Calculated properties

When Ga-I (ε_biax = +1% in the (100) plane) is calculated with GGA-PBEsol (remark: doubtful), the lattice constant b is 7.709 Å. Measurements on Ga (Cmce) find a = 4.523, b = 7.661, c = 4.524 Å (diffraction, on the paper's own axes). We ran GGA-PBE on monoclinic Cu3InO2 (space group P2) and found that its lattice constant b is 4.394 Å, its lattice constant c is 9.691 Å, its density is 5.779 g/cm³, its mean distance to the nearest neighbour is 1.942 Å and its β of the conventional cell is 101.6 °.